{"compound": "CoRh₃As₄S₄", "space_group": "R3, No. 146", "method": "GW (G0W0 from r²SCAN)", "calculated E_g^dir [eV]": 2.130}
{"compound": "H₆InGaN₂F₆", "space_group": "Cm, No. 8", "system": "(001) in-plane biaxial strain of +2%, no out-of-plane cell relaxation", "method": "PBEsol", "calculated E_g^dir [eV]": 4.726}
{"compound": "BeHg2ZnTe4", "space_group": "R3m", "method": "r2SCAN", "calculated E_g^dir [eV]": 0.563}
{"compound": "Na₃P (sodium phosphide)", "space_group": "Pm3̄m, No. 221", "method": "TASK", "calculated E_g^dir [eV]": 1.933}
{"compound": "Sc₂Ti₂O₇ (scandium titanium oxide)", "space_group": "Fd3̄m, No. 227", "system": "at a pressure of 16 GPa", "method": "mBJ", "calculated E_g^dir [eV]": 3.597}
{"compound": "In₂Al₅Sb₆As", "space_group": "R3m, No. 160", "method": "HSE06", "calculated E_g^dir [eV]": 0.573, "optical transition energy (median) [eV]": 4.139}
{"compound": "AgRbK2Cl4", "space_group": "P2/m", "method": "PBEsol", "calculated E_g^dir [eV]": 3.019}
{"compound": "Tl₃TeO₃F₃", "space_group": "R3, No. 146", "method": "HSE06", "calculated E_g^dir [eV]": 4.302, "optical transition energy (median) [eV]": 8.035}
{"compound": "Ga₆PAs₅", "space_group": "C2, No. 5", "system": "+3% strain along [100], no Poisson relaxation", "method": "GW (G0W0 from PBEsol)", "calculated E_g^dir [eV]": 1.050}
{"compound": "CdBi2S4", "space_group": "R-3m", "system": "-0.75% uniaxial strain along [1-100]", "method": "HSE06+D3", "calculated E_g^dir [eV]": 1.684, "strain energy per atom [meV per atom]": 0.380, "uniaxial stress (tension positive) [GPa]": -0.601}
{"compound": "YTiTaO6", "space_group": "P-31c", "method": "HSE06", "calculated E_g^dir [eV]": 5.085}
{"compound": "CdZn7S8", "space_group": "P3m1", "method": "PBEsol", "calculated E_g^dir [eV]": 1.616}
{"compound": "CaZrWO6", "space_group": "P312", "method": "r2SCAN", "remark": "doubtful: two programs disagree under PBEsol", "calculated E_g^dir [eV]": 3.998}
{"compound": "BaCa₃Se₄ (barium calcium selenide)", "space_group": "Cmmm, No. 65", "system": "in the BaCa₃S₄ lattice", "method": "HSE06", "calculated E_g^dir [eV]": 2.569, "Voigt–Reuss–Hill shear modulus [GPa]": 37.48, "Young's modulus E in the Hill approximation [GPa]": 96.37, "Poisson's ratio (Voigt–Reuss–Hill average)": 0.286, "polycrystalline longitudinal sound velocity [km s⁻¹]": 5.184, "polycrystalline transverse sound velocity [km s⁻¹]": 2.840}
{"compound": "CuAgAsO3", "space_group": "Pc", "method": "PBEsol", "calculated E_g^dir [eV]": 0.876}
{"compound": "CuAgCdGeSe2Te2", "space_group": "P1", "system": "+1% uniaxial strain along [010]", "method": "r²SCAN0", "calculated E_g^dir [eV]": 1.436}
{"compound": "SrTiV₂O₈ (strontium titanium vanadium oxide)", "space_group": "P3̄m1, No. 164", "system": "(112̄0) in-plane biaxial strain of +3.6%, no out-of-plane cell relaxation", "method": "r2SCAN", "calculated E_g^dir [eV]": 2.568}
{"compound": "In₃Ga₃NP₄As", "space_group": "P1, No. 1", "system": "(010) in-plane biaxial strain of +1.5%, no out-of-plane cell relaxation", "method": "HSE06", "calculated E_g^dir [eV]": 0.859, "strain energy per atom [meV per atom]": 5.804, "mean in-plane normal stress in the tension-positive convention [GPa]": 2.805}
{"compound": "NaC₉H₇O₇", "space_group": "P1̄, No. 2", "system": "uniaxial strain ε = -1.5% along [001]", "method": "r2SCAN", "calculated E_g^dir [eV]": 3.614}
{"compound": "COTe", "space_group": "R3m, No. 160", "system": "at a pressure of 1 GPa", "method": "HISS", "calculated E_g^dir [eV]": 4.081, "hole eff. mass (directional harmonic avg.) [m_e]": 1.212}
{"compound": "MgSn₃O₄ (magnesium tin oxide)", "space_group": "I4mm, No. 107", "system": "[110]–[001] shear strain: +3.6%", "method": "HSE06", "calculated E_g^dir [eV]": 2.297}
{"compound": "Ba₂SnO₂Te₂", "space_group": "P2₁/m, No. 11", "method": "HSE06", "calculated E_g^dir [eV]": 2.143, "optical transition energy (median) [eV]": 6.072}
{"compound": "C8H18N4O6", "space_group": "P21/c", "system": "at 0.5 GPa", "method": "HSE06+D3(BJ)", "calculated E_g^dir [eV]": 5.252}
{"compound": "Cu2CdO4", "space_group": "I41/a", "system": "+3% biaxial strain in the (001) plane", "method": "mTASK", "calculated E_g^dir [eV]": 0.794}
{"compound": "OsSbP", "space_group": "Pmn2₁, No. 31", "method": "HSE06", "calculated E_g^dir [eV]": 1.656}
{"compound": "NaScSe₂ (sodium scandium selenide)", "space_group": "P3m1, No. 156", "method": "HSEsol", "calculated E_g^dir [eV]": 3.055, "hole eff. mass (directional harmonic avg.) [m_e]": 0.404}
{"compound": "PbZnSe₂ (lead zinc selenide)", "space_group": "I4̄2d, No. 122", "method": "PBEsol0", "calculated E_g^dir [eV]": 2.472}
{"compound": "Si₂C₃", "space_group": "C2/m, No. 12", "system": "+2% strain along [100], no Poisson relaxation", "method": "B1WC", "calculated E_g^dir [eV]": 2.687}
{"compound": "In₄Ga₂Te₃Se₃", "space_group": "P3m1, No. 156", "system": "(0001) in-plane biaxial strain of +2.4%, no out-of-plane cell relaxation", "method": "mBEEF", "calculated E_g^dir [eV]": 0.442}
{"compound": "Ruddlesden-Popper Sr₂TiO₄", "space_group": "I4/mmm, No. 139", "system": "[110]–[001] shear strain: +1.5%", "method": "HSE06", "calculated E_g^dir [eV]": 3.721, "strain energy per atom [meV per atom]": 0.714, "shearing stress [GPa]": 1.118}
{"compound": "PbFI", "system": "2D sheet, uniaxial strain ε_yy = +2%, y in-plane and ⊥ shortest lattice vector", "method": "r2SCAN", "calculated E_g^dir [eV]": 3.042}
{"compound": "CsSn₂Br₅ (cesium tin bromide)", "space_group": "I4/mcm, No. 140", "method": "HSE06", "calculated E_g^dir [eV]": 3.355, "observed": "band gap = 3.3 eV (powder, diffuse reflectance)"}